{"formula": "LaAlO3", "sg": "P63/mmc", "xc": "r2SCAN+D3(BJ)", "lowest optical phonon at the zone centre (negative if imaginary) [cm⁻¹]": -51.94, "mean electronic relative permittivity": 3.766, "long-wavelength refractive index (mean over directions)": 1.941, "birefringence (extraordinary less ordinary index)": -0.049, "measured": "LaAlO3 (R-3c): refractive index = 2 (at 1240 nm, spectroscopic ellipsometry); LaAlO3 (perovskite, R-3c): electronic permittivity = 4.51 (single crystal, FTIR reflectivity with factorized TO-LO fit)"}
{"formula": "MgPdZn2", "sg": "I4/mmm", "xc": "DFT (r2SCAN)", "volume [Å³ per atom]": 15}